| crystal | space group | system | measured | method | heat of formation [eV per atom] |
|---|---|---|---|---|---|
| LaAgSe₂ | P2₁/c | - | - | r2SCAN | -1.53 |
| hafnium | P6/mmm | - | - | r2SCAN | 0.03 |
| perovskite YVO₃ | Pnma | - | - | r2SCAN+U | -3.29 |
| CaGe₂O₅ | Cmce | - | - | r2SCAN | -2.19 |
| NiRh2Zn3 | P-3m1 | - | - | r2SCAN | -0.39 |
| La₃NiCl₃ | Pm3̄m | - | - | r2SCAN+rVV10 | -1.72 |
| SrSn₃Se₄ | P4/mmm | non-spin-polarized | - | optB86b-vdW | -0.87 |
| Zr₃PtC | Cmcm | - | - | r2SCAN | -0.95 |
| cubic pyrochlore calcium pyroniobate | - | - | Ca2Nb2O7 (P21): formation enthalpy -3346 kJ/mol (298.15 K) | HSE06 | -2.99 |
| KIrSe₂ | R3̄m | - | - | r2SCAN | -0.77 |
| Zr₂Be₂Hg | Cmmm | - | - | r2SCAN | -0.28 |
| Cd4Te3Se | P-43m | - | - | r2SCAN+rVV10 | -0.56 |
| Al₂Se | P3̄m1 | - | - | r2SCAN+rVV10 | -0.18 |
| Li2BaGeTe4 | I-42m | - | - | HSE06 | -1.01 |
| Ni₈Ru | I4/mmm | - | - | r2SCAN+rVV10 | 0.04 |
| Sc₄Se₃S₂ | C2/m | - | - | r2SCAN+rVV10 | -2.04 |